First-principles data

ordered Ba2AlTa0.5Nb0.5O6 (I4/mmm) by DFT (PBE) -> Voigt–Reuss–Hill shear modulus 102.3 GPa, polycrystalline Young's modulus (Hill) 251.2 GPa, maximum zone-centre phonon frequency ω_max of the modelled cell 840.8 cm⁻¹, formation energy referenced to the P4/mmm phases of Ba2AlTaO6 and Ba2AlNbO6 0.072 meV/atom
Li4PbSe2I2 (P4/mmm), neutral Pb-on-Se antisite, 36-atom cell by DFT (PBE) -> theoretical widest band gap in the vicinity of the Fermi level 0.477 eV, theoretical ε(lowest unoccupied) − ε(highest occupied) 0.477 eV
ordered In0.5Ga0.5As (R3m), neutral antisite As on the In sublattice (site 2 of 2), 32-atom cell by DFT (PBE) -> mean radial shift ⟨Δr⟩ of the defect's first neighbours (negative if inward) -0.027 Å, largest displacement of a host atom 0.052 Å
CdCl2 (R-3m), sheet, 1 layer by HSE06@PBE -> theoretical Eg^dir 5.327 eV [experimental value: bulk CdCl2 (R-3m): band gap 6.4 eV (single crystal, near-normal-incidence reflectance)]
K3P (P63/mmc) by DFT (PBE) -> E_f -0.23 eV/atom
hexagonal FeGe (P6/mmm), (10-10) surface, 10.0 Å film by DFT (PBE) -> DOS near EF (about ±0.2 eV) 0.643 states/eV per atom, DOS spin polarization near EF -30.84 %, largest atomic spin magnetic moment 2.130 Bohr magnetons
MgLu2 (R32) by PET-MAD-S 1.6 (machine-learned potential) -> bulk modulus B0 44 GPa
VNb2ScB4 (010) (Amm2), 6.6 Å film by DFT (PBE) -> surface energy per unit area 3.14 J m⁻²